First-principles data

Crystal, Space group, observed, Theory, Formation energy per atom [eV atom⁻¹]
monoclinic NaTl2UCl6, No. 12, -, r²SCAN+U, -1.79
tetragonal Sr2Pd4Ge3Sb, No. 115, -, r2SCAN, -0.72
triclinic CuMn2(AsO4)2, No. 2, -, r²SCAN+U, -1.62
cubic Mn3Sn, No. 223, -, r2SCAN, -0.01
trigonal La3CuAl2O9, No. 164, -, r2SCAN, -3.12
monoclinic Na3PaI6Br2, No. 12, -, r²SCAN+rVV10, -1.30
tetragonal Ba2PdPt3Ga4, No. 115, -, r2SCAN, -0.85
Y2Zn2Al3, Cmcm, -, r2SCAN, -0.46
Np(BH4)3, Fm-3c, -, r2SCAN, -0.31
Ca3Cu3Ga8, C2/m, -, r2SCAN, -0.38
tetragonal Ta5Mn4Fe, No. 123, -, r2SCAN, -0.11
monoclinic Tm2Co3Si5, No. 15, -, r2SCAN, -0.73
orthorhombic Ba2AlBiSb, No. 59, -, r²SCAN+rVV10, -0.89
orthorhombic Cu5ZnSi, No. 63, -, r2SCAN, -0.03
monoclinic BaGeO3, No. 15, -, r2SCAN, -2.44
tetragonal Pt12Ga3Sb, No. 123, -, r2SCAN, -0.40
monoclinic Ag3OsBr6Cl2, No. 12, -, r²SCAN+rVV10, -0.40
cubic Ba2InTeO6, No. 225, -, r2SCAN, -2.18
monoclinic K4Tl3MnO8, No. 12, -, r2SCAN, -1.33
AgGa6, P4/mmm, -, r2SCAN, 0.11
monoclinic SrCoNpO5, No. 15, -, r²SCAN+U, -2.68
tetragonal DyCo4B4, No. 137, -, r2SCAN, -0.44
monoclinic BaGa2GeO6, No. 15, -, r2SCAN, -2.20
Sc4NiPt2Zn, R-3m, -, r2SCAN, -0.90
monoclinic Sr6FeRu2O12, No. 12, -, r²SCAN+U, -2.51
cubic IrSb3, No. 204, "formation enthalpy = -182 kJ/mol, or -0.4716 eV/atom (powder, high-temperature direct synthesis calorimetry)", r2SCAN, -0.40
Y3Ag3Zn2, P-62m, -, r2SCAN, -0.28
tetragonal ScZrIn6, No. 123, -, r2SCAN, -0.34
orthorhombic Sr3Pd4Si4, No. 71, -, r2SCAN, -0.77
monoclinic Zr5Fe, No. 12, -, r2SCAN, 0.04
YScTa2Ge2, P4mm, -, r2SCAN, -0.67
tetragonal SrLa5In4, No. 123, -, r2SCAN, -0.48